DFT results

Q: What does DFT-PBEsol give for CrFeRu2Ta2 (#12) (ε_[100] = +1.5%, uniaxial)?
A: The cell volume per atom is 14.1 Å³ per atom.

Task: estimate the DFT-r2SCAN result for Fe13Ge3 (#221) (ε_[110] = +0.75%, uniaxial).
Answer: mean density of states in a window of roughly ±0.4 eV centred on E_F 0.634 states/eV per atom, degree of spin polarisation around E_F -44.54 %, maximum local spin moment 2.885 μ_B, strain-induced change in total energy -0.176 meV/atom and uniaxial stress (+ tensile, − compressive) -0.048 GPa

Q: What does rev-vdW-DF2 give for S2Se6Sn3V (#156)?
A: The mass density is 5.464 g/cm³, the mean NN distance is 2.641 Å, the a-axis length is 3.747 Å, the unit cell dimension c is 23.62 Å and the mean distance d_avg of the 6 nearest atoms from the Sn site is 2.698 Å.

Task: estimate the WC result for L10 RhV.
Answer: ΔE_f -0.38 eV per atom

Q: What does DFT-PBEsol give for Pt2SmZn2 (#123)?
A: The a-axis length is 4.076 Å, the unit cell dimension c is 5.620 Å, the mass density is 11.94 g/cm³, the mean NN distance is 2.661 Å, the minimum first-shell coordination distance d_min of Pt is 2.535 Å and the longest Pt bond length in the first coordination shell is 2.604 Å.

Q: What does DFT-HSE06 give for C3SiTiW (#156)?
A: The cell volume per atom is 12.0 Å³ per atom.

Task: estimate the TASK result for Cu2CoAl2 (I4/mmm).
Answer: mean density of states in a window of roughly ±0.2 eV centred on E_F 0.497 states/eV per atom, degree of spin polarisation around E_F -53.28 % and maximum local spin moment 1.747 μ_B

Q: What does MS0 give for Nb5Te2 (#139) ((001) plane strained biaxially by -2%)?
A: The mean density of states in a window of roughly ±0.2 eV centred on E_F is 0.855 states/eV per atom.

Task: estimate the r²SCAN+D3(BJ) result for C12H12Br2Cl2CuN2 (#2).
Answer: magnetization M 0.03 μB/atom

Task: estimate the DFT-PBEsol result for PdPtSi2 (#160).
Answer: cell volume per atom 14.3 Å³ per atom

Task: estimate the rev-vdW-DF2 result for Au2F5Pd (#12) (ε_[100] = -1%, uniaxial).
Answer: calculated E_g 0.00 eV

Task: estimate the DFT-r2SCAN result for Cd2Hg4S3Se3 (#8) (-2.4% equibiaxial strain in (100), other strain components zero) (remark: doubtful: the gap is so narrow that the bands may be crossed or inverted).
Answer: calculated E_g 0.09 eV

Task: estimate the DFT-HSE06 result for Ba3Zn2Ge2 (Immm).
Answer: incompressibility 32 GPa

Q: What does DFT (LDA) give for Ca3HgO (#221)?
A: The ΔE_f is -1.58 eV per atom.

Q: What does DFT-r2SCAN give for AlC2Hf7N2 (#25) ((001) plane strained biaxially by +1.5%)?
A: The longest Al bond length in the first coordination shell is 2.074 Å and the ε_zz (z normal to the (001) plane) is -0.947 %.

Q: What does rev-vdW-DF2 give for TaMo (Fd-3m) (remark: doubtful)?
A: The mean Fermi velocity ⟨v_F⟩ is 6.839 10⁵ m/s.

Task: estimate the LAK result for Ba2HfO6Ta (#123) ((110) plane strained biaxially by +1%).
Answer: calculated E_g 0.00 eV

Q: What does DFT-PBEsol give for Ge3Se5Sn3Te (#156)?
A: The cell volume per atom is 24.6 Å³ per atom.

Q: What does DFT-PBEsol give for HfNi3 (#59)?
A: The cell volume per atom is 12.6 Å³ per atom.

Q: What does HSEsol give for CuFe4Ta5 (#123)?
A: The calculated E_g is 0.00 eV.

Q: What does DFT-HSE06 give for K3Ag3SbAs (R3m) (at 1.5 GPa)?
A: The calculated E_g is 1.78 eV.

Q: What does DFT (LDA) give for C3MoTaTi2 (#2) (P-1-ordered, unlike-pair fraction 80%)?
A: The mean density of states in a window of roughly ±0.4 eV centred on E_F is 0.440 states/eV per atom.

Task: estimate the HISS result for Hf3N6VZr2 (#156) ((0001) plane strained biaxially by -1%).
Answer: mean density of states in a window of roughly ±0.4 eV centred on E_F 0.253 states/eV per atom, strain-induced change in total energy 4.351 meV/atom and mean in-plane stress (negative in compression) -6.708 GPa

Q: What does DFT-HSE06 give for triiron boride (Fe3B) (#121) ((001) plane strained biaxially by +3%)?
A: The calculated E_g is 0.00 eV.

Q: What does HSE06@PBE give for AgAlSTe (Cc) (P1 order with 67% unlike pairs)?
A: The calculated E_g is 2.35 eV.

Task: estimate the DFT-PBEsol result for C2In2Sc3Zr (#164).
Answer: cell volume per atom 18.0 Å³ per atom

Q: What does MS0 give for AgLiNa2O2 (#139) (remark: doubtful)?
A: The harmonic mean of the directional hole effective masses is 2.158 m0.

Task: estimate the DFT-PBEsol result for Ag2GaInO4 (#149).
Answer: ΔE_f -1.20 eV per atom

Task: estimate the evGW0@r²SCAN result for Nb2SnO6 (C2/c).
Answer: calculated minimum direct energy gap 3.433 eV

Q: What does DFT-PBEsol give for RuCo2GeSi2 (Amm2) (+1% uniaxial strain along [001])?
A: The degree of spin polarisation around E_F is -31.25 %, the maximum local spin moment is 0.673 μ_B, the strain-induced change in total energy is 0.522 meV/atom and the uniaxial stress (+ tensile, − compressive) is 1.648 GPa.

Q: What does DFT-PBEsol give for CaSbSr (#139)?
A: The ΔE_f is -0.95 eV per atom.

Q: What does TM give for MoPt2 (Immm) (at 8 GPa)?
A: The cell volume per atom is 14.6 Å³ per atom.
As measured, MoPt2 (Immm) at ambient pressure has a volume of 15.06 Å³/atom (diffraction).